Computed values

Q: What does r2SCAN+D3(BJ)-ATM give for C<sub>4</sub>H<sub>5</sub>IN<sub>2</sub>O [P-1, triclinic] (ε<sub>biax</sub> = -1.5% in the (010) plane)?
A: The hole mass (harmonic mean over directions) is 3.148 m_e, the energy relative to the unstrained cell is 0.451 meV/atom and the mean in-plane stress, positive in tension is -0.415 GPa.

Q: What does rev-vdW-DF2 give for F<sub>4</sub>V [P2<sub>1</sub>/c, monoclinic] (spin-unpolarized)?
A: The volume is 12.2 Å³ per atom.
In the lab, F4V (P21/c) shows a volume of 12.83 Å³/atom (diffraction).

Q: What does MACE-MPA-0 (machine-learned potential) give for GePt<sub>3</sub>Si<sub>2</sub>Ti<sub>3</sub> [P-6, hexagonal]?
A: The shear modulus (Hill average) is 67.18 GPa, the Young's modulus (Hill average) is 177.2 GPa, the elastic constant C11 is 239.9 GPa, the elastic constant C12 is 104.2 GPa, the elastic constant C13 is 142.2 GPa and the elastic constant C33 is 212.9 GPa.

Task: estimate the DFT (PBEsol) result for Ca2Y3TiO8 [Cm].
Answer: density of states within about 0.4 eV of the Fermi level 0.161 states/eV per atom

Task: estimate the r2SCAN meta-GGA result for ZnAl2SnN4 [Pm] (+2% biaxial strain in the (001) plane).
Answer: longest distance from Al to its first shell of neighbours 2.012 Å and strain normal to the (001) plane -1.367 %

Q: What does DFT-LDA give for C<sub>22</sub>H<sub>18</sub>O<sub>2</sub> [P-1, triclinic] (at a pressure of 2 GPa) (remark: doubtful)?
A: The electron effective mass is 4.65 electron masses.

Task: estimate the r2SCAN meta-GGA result for SnSi3Te8 [C2].
Answer: volume 36.3 Å³ per atom

Q: What does DFT (PBEsol) give for FePt<sub>3</sub> [P4/mmm, tetragonal] (remark: not the ground state)?
A: The formation energy is -0.14 eV per atom.
As measured, FePt3 (Pm-3m) has a formation enthalpy of -82.78 kJ/mol (high-temperature direct synthesis calorimetry).

Task: estimate the HSE06 hybrid DFT result for Bi2SbS4 [Imma] (+2% uniaxial strain along [100], other dimensions held).
Answer: calculated band gap 0.00 eV

Q: What does HISS give for CH<sub>7</sub>P<sub>7</sub>O<sub>4</sub> [Pc, monoclinic]?
A: The electron effective mass is 2.54 electron masses.

Q: What does r2SCAN meta-GGA give for As<sub>2</sub>Ba<sub>4</sub>NPZn<sub>2</sub> [Pm, monoclinic] (ε<sub>biax</sub> = -0.5% in the (001) plane)?
A: The lattice constant a is 7.309 Å, the lattice constant b is 4.272 Å, the lattice constant c is 9.602 Å, the density is 5.059 g/cm³, the mean distance to the nearest neighbour is 2.498 Å and the shortest distance from N to its first shell of neighbours is 1.918 Å.

Q: What does DFT (PBEsol) give for PbMg2As2O8 [R-3]?
A: The volume is 12.2 Å³ per atom.

Q: What does TPSS give for Al<sub>4</sub>NSb<sub>3</sub> [Cm, monoclinic] (remark: doubtful: it includes the strain energy of another functional's geometry)?
A: The formation energy is -0.05 eV per atom.

Q: What does r2SCAN meta-GGA give for FMg<sub>6</sub>NSi<sub>2</sub> [Fm-3m, cubic] (under biaxial strain of +1.6% in the (111) plane, other dimensions fixed)?
A: The energy relative to the unstrained cell is 4.187 meV/atom and the mean in-plane stress, positive in tension is 2.642 GPa.

Task: estimate the SevenNet-0 (machine-learned potential) result for B<sub>2</sub>BaO<sub>6</sub>Sc [R-3, rhombohedral] (+2% [1-100] uniaxial strain).
Answer: volume 13.7 Å³ per atom

Task: estimate the DFT (PBEsol) result for Au<sub>2</sub>K<sub>2</sub>Te<sub>4</sub>Zr [P2, monoclinic] (50% unlike-species pairs, C222 ordering).
Answer: volume 31.2 Å³ per atom

Task: estimate the r2SCAN+D4 result for C<sub>10</sub>H<sub>2</sub>Cl<sub>2</sub>O<sub>2</sub>S<sub>2</sub> [P2<sub>1</sub>/c, monoclinic] (at a pressure of 2 GPa).
Answer: calculated band gap 0.62 eV

Q: What does DFT-LDA give for Li8SnPbO8 [Amm2]?
A: The hole mass (harmonic mean over directions) is 1.443 m_e.

Q: What does r2SCAN meta-GGA give for Ba<sub>2</sub>PbS<sub>3</sub> [P-3m1, trigonal] (33% unlike-species pairs, P-3m1 ordering)?
A: The calculated band gap is 2.42 eV.

Task: estimate the DFT (PBEsol) result for AlMn<sub>3</sub>Te<sub>6</sub> [Pm, monoclinic].
Answer: formation energy -0.16 eV per atom

Q: What does DD-r2SCANH give for AgCNSe [Pnnm, orthorhombic] (using the AgCNS cell parameters)?
A: The calculated band gap is 3.91 eV.

Q: What does vdW-DF2 give for Ag<sub>4</sub>CdGa<sub>3</sub>Sr<sub>2</sub> [P-4m2, tetragonal]?
A: The calculated band gap is 0.00 eV.

Q: What does rev-vdW-DF2 give for Br<sub>2</sub>I<sub>2</sub>Sn [C2/c, monoclinic] (at a pressure of 0.5 GPa) (remark: doubtful)?
A: The hole mass (harmonic mean over directions) is 1.587 m_e.

Task: estimate the HSE06+D3 result for S<sub>4</sub>TiZr [P2/m, monoclinic] (ε<sub>biax</sub> = -3% in the (100) plane).
Answer: lattice constant a 5.960 Å, lattice constant b 3.424 Å, lattice constant c 5.932 Å, density 3.667 g/cm³, mean distance to the nearest neighbour 2.426 Å and shortest distance from Ti to its first shell of neighbours 2.407 Å

Task: estimate the MS-B86bl result for CdF<sub>3</sub>Na [Pm-3m, cubic].
Answer: onset of strong absorption (10 per μm) 5.138 eV, reflectance at 589 nm 3.208 %, refractive index at 589 nm 1.436, extinction coefficient at 589 nm 0.000, refractive index at 193 nm 1.498 and extinction coefficient at 193 nm 0.437

Task: estimate the rVV10 result for C<sub>14</sub>H<sub>24</sub>N<sub>2</sub>NiO<sub>15</sub>P<sub>4</sub> [C2/c, monoclinic].
Answer: volume 9.4 Å³ per atom
In experiments on it, the volume is 9.56 Å³/atom (293 K, diffraction).

Q: What does GW (G0W0 from PBE) give for CrSe<sub>4</sub>Te<sub>2</sub>W<sub>2</sub> [P3m1, trigonal] (ε<sub>biax</sub> = +0.75% in the (0001) plane)?
A: The calculated band gap is 0.70 eV.

Task: estimate the r2SCAN meta-GGA result for Li<sub>4</sub>OPb<sub>2</sub>S<sub>5</sub> [Cm, monoclinic] (using the Li<sub>4</sub>Ge<sub>2</sub>S<sub>5</sub>O cell parameters).
Answer: calculated smallest direct gap 0.684 eV

Q: What does rVV10 give for HfSnS2Se2 [Cm]?
A: The density of states within about 0.2 eV of the Fermi level is 0.231 states/eV per atom.

Task: estimate the rev-vdW-DF2 result for HfS<sub>8</sub>Sn<sub>2</sub>V [P3m1, trigonal].
Answer: lattice constant a 3.579 Å, lattice constant c 23.11 Å, density 4.685 g/cm³, mean distance to the nearest neighbour 2.525 Å, shortest distance from Hf to its first shell of neighbours 2.535 Å and longest distance from Hf to its first shell of neighbours 2.536 Å

Q: What does DFT (PBEsol) give for Cs2AgAuCl6 [I4/mmm]?
A: The lattice constant a is 7.195 Å, the lattice constant c is 10.99 Å, the density is 4.575 g/cm³, the mean distance to the nearest neighbour is 2.598 Å, the shortest distance from Cl to its first shell of neighbours is 2.332 Å and the longest distance from Cl to its first shell of neighbours is 2.361 Å.
Measurements on it find a = 7.39, c = 11.03 Å (K7_6).

Q: What does DFT (PBEsol) give for AlGa<sub>4</sub>In<sub>3</sub>P<sub>8</sub> [Pm, monoclinic] ([100], [010] shear strain component = +6.75%)?
A: The calculated band gap is 0.85 eV.